Simulation summary

r²SCAN run on CrHfN2 (R-3m, no. 166) finished: spontaneous magnetization = 0.59 T, spin polarization at the Fermi level = -65 %
r²SCAN run on Co2Pd3Pt (C2/m, no. 12) finished: spontaneous magnetization = 0.77 T, spin polarization at the Fermi level = -66 %
r2SCAN+U run on CuMn3Fe8O16 (R3m, no. 160) finished: spontaneous magnetization = 0.91 T, spin polarization at the Fermi level = 92 %
r²SCAN run on Ba2RhIr3Sb4 (P-4m2, no. 115) finished: spontaneous magnetization = 0.035 T, spin polarization at the Fermi level = 5 %
r²SCAN run on CrCo2Pt (P4/mmm, no. 123) finished: spontaneous magnetization = 0.028 T, spin polarization at the Fermi level = 89 %
r²SCAN run on CePd5Al2 (I4/mmm, no. 139) finished: spontaneous magnetization = 0.074 T, spin polarization at the Fermi level = 54 %; vs measured: saturation moment per atom = 0.25 μB (tetragonal ZrNi2Al5-type, single crystal, in a saturating field, 0.3 K, capacitive Faraday magnetometry)
r²SCAN run on Sc5Sb2As2 (Cmce, no. 64) finished: spontaneous magnetization = 0.15 T, spin polarization at the Fermi level = 11 %
r2SCAN+U run on AgV2(PO4)(P2O7) (C2/c, no. 15) finished: spontaneous magnetization = 0.24 T